First-principles data

r2SCAN meta-GGA gives SrSbAsO6 in P-31m, #162 a median photon energy of the optical transitions of 10.44 eV and a ΔE relative to the P312 configuration of 29.36 meV atom⁻¹. SCAN predicts that NiPt2Zr3Si3 in Imm2, #44 has a reciprocal of the direction-averaged inverse hole effective mass of 1.230 mₑ. DFT (PBEsol) gives tetragonal GaMn3 (remark: not the ground state) a formation energy from the elements of -0.03 eV atom⁻¹. DFT-LDA gives Hg6S2Se3Te in Pm, #6 (remark: doubtful: it includes the strain energy of another functional's geometry) a formation energy from the elements of -0.20 eV atom⁻¹. PBEsol+D3(BJ) gives C18H16N2O4 in P-1, #2 (remark: doubtful) an electron effective mass m* of 3.02 mₑ. MACE-MPA-0+D3(BJ) (machine-learned potential) predicts that Na2H4ScO4Cl in P4/nmm, #129 has an elastic modulus C44 of 17.82 GPa, a ν_VRH of 0.371, a polycrystalline longitudinal sound velocity of 4.447 km/s, a speed of sound (shear waves, polycrystal) of 2.016 km/s and a Debye temperature ΘD from the average sound velocity of 285.5 K. DFT (PBEsol) gives beta-Mn2V2O7 in C2/m (-2.4% biaxial strain in the (001) plane) (remark: doubtful: it relaxed to a cell whose proportions differ from the given one's by over 8%) a minimum optical phonon frequency ω_min at the Γ point (imaginary modes negative) of 80.31 cm-1. HSE06 hybrid DFT predicts that NiPt6CoMn in Fmm2, #42 has a calculated band gap of 0.00 eV. N12-SX predicts that Zr2GeP3 in P-4m2, #115 has a calculated band gap of 0.00 eV. SCAN0 gives PbGe3Te4 in Pm, #6 (remark: doubtful: the cells may differ in a second way, such as a distortion that only some of them made, so their differences needn't come from the stated change) a calculated band gap of 1.56 eV. vdW-DF-cx predicts that Ti3HfSi4 in Pmmm, #47 has a calculated band gap of 0.00 eV. HSE06 hybrid DFT predicts that PtAsS in P2_13, #198 has a mean atomic volume of 17.6 Å³ per atom. r²SCAN+rVV10 predicts that CrLaH6 in R-3m, #166 (remark: not the ground state) has a mean atomic volume of 9.5 Å³ per atom. Experimentally, unstrained Ba2FeMoO6 (Fm-3m) has a saturation moment per atom of 0.37 μB (polycrystal, 8 K, SQUID magnetometry). r2SCAN meta-GGA predicts that double perovskite barium iron molybdenum oxide in Fm-3m, #225 (-2.4% biaxial strain in (110), no Poisson relaxation) has a total magnetic moment per atom of 0.40 μB/atom. sX-LDA gives TlRhVLi in F-43m, #216 a mean atomic volume of 14.6 Å³ per atom. r2SCAN meta-GGA gives CoRuMo in P6_3/mmc, #194 a lattice parameter a of 4.154 Å, a unit-cell parameter c of 5.229 Å, a ρ_calc of 10.88 g/cm³, an average nearest-neighbor distance of 2.470 Å, a minimum first-shell distance around Ru of 2.614 Å and a longest Ru bond length in the first coordination shell of 2.731 Å. PBEsol+DMFT gives TaMoSeTe3 in P3m1, #156 a maximum dynamically screened moment of a d shell in the paramagnetic state of 0.094 μB, a max. instantaneous d moment of 1.808 μB and a quasiparticle mass enhancement of 1.007. r2SCAN meta-GGA gives Cu3MnTe4 in P-43m, #215 (remark: doubtful) a bulk modulus B0 of 31 GPa. As measured, unstrained MnS (wurtzite, P63mc) has an ordered moment of 5 μB (for Mn). DFT (PBEsol) gives manganous sulfide in P6_3mc, #186 (lattice parameters set to MgS values) a density of states within about 0.2 eV of the Fermi energy of 0.286 states/eV per atom, an average electron speed at the Fermi level of 1.344 10⁵ m/s, a spin polarisation of the electronic states near the Fermi level of -64.48 % and a largest on-site spin moment of 4.362 μB. HSE06 hybrid DFT predicts that Cu3Mo2 in P4/nmm, #129 has a calculated band gap of 0.00 eV. r²SCAN+SOC predicts that YScZnIn in P4/nmm (remark: doubtful: it includes the strain energy of another functional's geometry) has a ΔE relative to the F-43m configuration of -11.15 meV atom⁻¹. r2SCAN meta-GGA predicts that Sn3Si4C3 in R3m, #160 has a mean atomic volume of 17.9 Å³ per atom. DFT (PBEsol) gives AuAsSe in P2_1/m, #11 (P = 1.5 GPa) (remark: doubtful) a density of states within about 0.2 eV of the Fermi energy of 0.354 states/eV per atom. EAM (force field) predicts that Cu5Ti3 in P4/mmm, #123 (remark: doubtful: it relaxed to a cell whose proportions differ from the given one's by over 8%) has a G_VRH of 31.68 GPa, a VRH Young's modulus of 86.89 GPa, an elastic modulus C11 of 120.7 GPa, an elastic modulus C12 of 114.1 GPa, an elastic modulus C13 of 105.7 GPa and an elastic modulus C33 of 121.7 GPa.